DFT results

PET-OMat-S (machine-learned potential) gives tetragonal sodium lithium bismuth telluride NaLiBi<sub>2</sub>Te<sub>4</sub> (I-4m2, No. 119) (1/1 superlattice) a volume per atom of 31.8 Å3/atom.
DFT (LDA) predicts that trigonal cadmium manganese nickel sulfide Cd<sub>2</sub>MnNiS<sub>4</sub> (P3m1, No. 156) (2/2 superlattice) has a volume per atom of 20.4 Å3/atom.
DFT-PBEsol gives anti-K2NiF4-type Ca<sub>4</sub>P<sub>2</sub>O a volume per atom of 21.2 Å3/atom.
PET-OMat-S (machine-learned potential) predicts that trigonal niobium aluminum gallium carbide Nb<sub>4</sub>AlGaC<sub>2</sub> (P-3m1, No. 164) (2/2 superlattice) has a volume per atom of 14.8 Å3/atom.
PET-OMat-S (machine-learned potential) gives bcc Fe (Im-3m, No. 229) a volume per atom of 11.4 Å3/atom. Experiment gives it a volume of 11.64 Å³/atom (10 K, diffraction).
r²SCAN+rVV10 predicts that trigonal InAuB<sub>2</sub>C<sub>2</sub> (P-3m1, No. 164) (remark: doubtful: it relaxed to a cell whose proportions differ from the given one's by over 8%) has a volume per atom of 11.4 Å3/atom.
PET-OMat-S (machine-learned potential) gives tetragonal lanthanum cobalt germanide LaCo<sub>2</sub>Ge<sub>2</sub> (I4/mmm, No. 139) a volume per atom of 17.3 Å3/atom.
DFT-PBEsol gives orthorhombic silver gold oxide AgAuO (Cmme, No. 67) a volume per atom of 17.1 Å3/atom.
EAM (force field) gives tetragonal intermetallic Fe<sub>4</sub>PdPtNi<sub>2</sub> (P4/mmm, No. 123) (1/1 superlattice) a volume per atom of 12.1 Å3/atom.
SevenNet-0 (machine-learned potential) predicts that monoclinic intermetallic IrCo<sub>2</sub>Pt (C2/m, No. 12) has a volume per atom of 13.3 Å3/atom.
DFT-r2SCAN predicts that trigonal HfTaZr<sub>2</sub>Nb<sub>2</sub>N<sub>6</sub> (P3m1, No. 156) (2/2 superlattice) has a volume per atom of 11.3 Å3/atom.
DFT-PBEsol gives tetragonal sodium silver telluride NaAgTe (P4/nmm, No. 129) a volume per atom of 24.8 Å3/atom.
r²SCAN+rVV10 gives orthorhombic HfTiSiGe (Pmmm, No. 47) (1/1 superlattice) a volume per atom of 16.7 Å3/atom.
PET-MAD-S 1.6 (machine-learned potential) predicts that monoclinic Al<sub>3</sub>Ga<sub>3</sub>P<sub>2</sub>As<sub>2</sub>Sb<sub>2</sub> (Pc, No. 7) (2/2 superlattice) has a volume per atom of 23.9 Å3/atom.
EAM (force field) gives CoNiAg2Cu4 (P4/mmm) (1 + 1 superlattice) (remark: not the ground state) a volume per atom of 13.3 Å3/atom.
MACE-MPA-0 (machine-learned potential) gives tetragonal perovskite BaTiO<sub>3</sub> a volume per atom of 13.4 Å3/atom. Experiment gives BaTiO3 (P4mm) a volume of 12.85 Å³/atom (diffraction).